rhombohedral NaAgF6 [R-3] / HSE / calculated energy band gap 3.68 eV
orthorhombic RbAgH2Cl4 [I222] / GGA-PBEsol / G_Hill 5.81 GPa / Hill Young's modulus EH 15.23 GPa / Poisson's ratio νH in the Hill approximation 0.310 / longitudinal sound speed in the polycrystalline material 2.656 km/s / isotropic aggregate VS 1.393 km/s
orthorhombic VRuCoPt [Pmmm] / r²SCAN / volumetric mass density 13.13 g/cm^3 / mean nearest-neighbor separation 2.579 angstrom / average nearest-neighbor distance around Pt (CN = 12) 2.630 angstrom / average nearest-neighbor distance around Co (CN = 12) 2.630 angstrom
Cd3Zn2Se2Te3 [Imm2], -1% biaxial strain in the (010) plane / r²SCAN / calculated minimum direct energy gap 1.058 eV
monoclinic ordered HgBr1.5I0.5 [Cm], at 1 GPa / r2SCAN+rVV10 / average volume per atom 31.5 A^3/atom
monoclinic Cu2CdSnSSe3 [Cm], +3% uniaxial strain along [010] / HSE / calculated minimum direct energy gap 0.748 eV / strain energy 4.523 meV atom⁻¹ / uniaxial stress σ (positive in tension) 2.046 GPa
Sr2ZrSnO6 [Pm] / DFT-LDA / calculated minimum direct energy gap 2.760 eV
Ca4As2HBr [R-3m] / rSCAN / E_form -1.39 eV atom⁻¹
tetragonal Sc6CuAuIn4 [I4/mmm], +3% biaxial strain in the (001) plane / HSE / average volume per atom 21.6 A^3/atom
Sc2S [P-3m1], on the lattice of Sc2Se / GGA-PBEsol / ρλ figure of merit for basal-plane transport 20.30 10⁻¹⁶ Ω m² / ρλ along the c-axis 20.32 10⁻¹⁶ Ω m²
CuAu-ordered CuInS2 [P-4m2], +3% biaxial strain in the (110) plane, other dimensions held / HSE / minimum optical phonon frequency ω_min at the Γ point (imaginary modes negative) 68.86 cm^-1
NiAs-type SnCu, +2.4% biaxial strain in the (10-10) plane / HSE03 / average volume per atom 19.4 A^3/atom [experiment: unstrained SnCu (P63/mmc): volume 19.33 Å³/atom (diffraction)]
Mg3Hg2ZnSe6 [P3m1] / GGA-PBEsol / elastic constant C33 82.53 GPa / elastic constant C44 13.39 GPa / Poisson's ratio νH in the Hill approximation 0.360 / longitudinal sound speed in the polycrystalline material 3.666 km/s / isotropic aggregate VS 1.713 km/s / Debye temperature from elastic constants 192.8 K
MgNi2Al [P4/mmm], +1.5% uniaxial strain along [110] / WC / D(E) averaged from about 0.2 eV below to about 0.2 eV above EF 0.537 states/eV per atom / average Fermi velocity 4.963 10⁵ m/s
monoclinic Y2CoSn3 [Cm] / r2SCAN+rVV10 / E_form -0.54 eV atom⁻¹
triclinic In4Si3GeO14 [P1] / HSE / highest phonon frequency at q = 0 for the cell used in the calculation 1173 cm^-1
monoclinic Ag2CdSnSTe3 [Cm] / N12 / E_form -0.19 eV atom⁻¹
Au2Br3Cl [Pm], at 2 GPa / r2SCAN+D3(BJ) / average volume per atom 25.4 A^3/atom
hexagonal TeAsBr [P6_3mc], on the lattice of TeAsCl / HSE06+D3 / calculated energy band gap 1.41 eV
orthorhombic Ti2W2CN3 [Pmm2] / GGA-PBEsol / calculated energy band gap 0.00 eV
tetragonal MoFe2InN [P4/mmm] / r2SCAN+SOC / calculated energy band gap 0.00 eV
NiRe2O8 [P-3m1], +3% biaxial strain in the (0001) plane, other dimensions held / HSE / magnetic moment per atom 0.18 μB per atom
monoclinic LaGa2Cu3O6 [C2/m] / r²SCAN (remark: doubtful: the cell and its end members may not have kept one structure) / mixing enthalpy with respect to R-3m LaCuO2 and R-3m GaCuO2 96.94 meV atom⁻¹
orthorhombic Cd3Zn2Se4Te [Imm2] / SevenNet-l3i5 (machine-learned potential) / K0 46 GPa